{"compound": "PdIn", "space_group": "Pm-3m", "method": "LAK", "average volume per atom [A^3/atom]": 18.8}
{"compound": "SiGe₄", "space_group": "R3̄m, #166", "system": "at a pressure of 1.5 GPa", "method": "DFT (r2SCAN)", "average volume per atom [A^3/atom]": 21.8}
{"compound": "NbPtCo₂", "space_group": "Amm2, #38", "method": "DFT (PBEsol)", "average volume per atom [A^3/atom]": 13.0}
{"compound": "CrVCo₄Al₂", "space_group": "R3̄m, #166", "method": "PET-OMat-S (machine-learned potential)", "average volume per atom [A^3/atom]": 11.7}
{"compound": "FeI₃", "space_group": "C2/m, #12", "method": "rVV10", "remark": "doubtful", "average volume per atom [A^3/atom]": 32.1}
{"compound": "MnFe6Ni7", "space_group": "P4/mmm", "method": "PET-OMat-S (machine-learned potential)", "average volume per atom [A^3/atom]": 11.2}
{"compound": "gray As", "system": "+3% strain applied along the [112̄0] axis", "experiment": "unstrained As (R-3m): volume = 21.53 Å³/atom (diffraction)", "method": "HSE06+D3(BJ)", "average volume per atom [A^3/atom]": 20.4}
{"compound": "BaGeAs₂O₈", "space_group": "C2/m, #12", "system": "under biaxial strain of +0.8% in the (001) plane", "method": "DFT (PBEsol)", "average volume per atom [A^3/atom]": 14.1}
{"compound": "Fe₅Si", "space_group": "P3̄m1, #164", "system": "under biaxial strain of +0.5% in the (0001) plane", "method": "r2SCAN+rVV10", "remark": "doubtful", "average volume per atom [A^3/atom]": 11.4}
{"compound": "Cs2Cu2HfSe4", "space_group": "C2", "method": "hybrid DFT (HSE06)", "average volume per atom [A^3/atom]": 30.6}
{"compound": "Ba₂Mg₂Sb₂O", "space_group": "I4/mmm, #139", "method": "DFT (r2SCAN)", "average volume per atom [A^3/atom]": 27.3}
{"compound": "MgZn₅O₆", "space_group": "C222, #21", "system": "under biaxial strain of +1.6% in the (010) plane", "method": "PET-OMAD-S (machine-learned potential)", "average volume per atom [A^3/atom]": 11.9}
{"compound": "Ga₅Al₃Te₃Se₅", "space_group": "P3m1, #156", "method": "rev-vdW-DF2", "average volume per atom [A^3/atom]": 27.2}
{"compound": "Ba2TlPCl2", "space_group": "P-6m2", "system": "+3% biaxial strain in the (0001) plane", "method": "MACE-MPA-0 (machine-learned potential)", "average volume per atom [A^3/atom]": 37.7}
{"compound": "Ba2Au4CuGe3", "space_group": "P-4m2", "method": "DFT (PBEsol)", "average volume per atom [A^3/atom]": 21.6}
{"compound": "MgAg₂Mn₂O₆", "space_group": "R3̄, #148", "method": "hybrid DFT (HSE06)", "average volume per atom [A^3/atom]": 11.6}